Simulation summary

crystal; symmetry; case; functional; remark; highest-frequency Γ mode without LO–TO splitting [1/cm]; lab value
1T-hafnium diselenide; -; -; LDA; without LO-TO splitting; 220; -
trigonal BeZnSe2; P3m1, trigonal; sheared by +3% between the [0001] and [11-20] axes; revPBE; "doubtful; without LO-TO splitting"; 698; -
NiSi2; Fm-3m; -; GFN1-xTB (tight binding); without LO-TO splitting; 188; -
Ti2SSe3; P3m1; -; rev-vdW-DF2; without LO-TO splitting; 349; -
low quartz (silica); -; -1% biaxial strain parallel to (0001); BKS (force field); without LO-TO splitting; 1229; unstrained SiO2 (P3221): highest zone-centre phonon 1157 cm⁻¹ (1.5 K, infrared reflectivity fit)
1T-SnSe2; P-3m1; -2% biaxial strain in the (0001) plane; vdW-DF; without LO-TO splitting; 231; -
tetragonal Ca2HfSnO6; P4/mmm, tetragonal; -; MACE-MPA-0 (machine-learned potential); without LO-TO splitting; 805; -
rhombohedral SiGe; R-3m, rhombohedral; -; PET-MAD-S 1.6 (machine-learned potential); without LO-TO splitting; 488; Si0.5Ge0.5 (diamond-type random alloy, Fd-3m): highest zone-centre phonon 490 cm⁻¹ (film, 300 K, Raman scattering)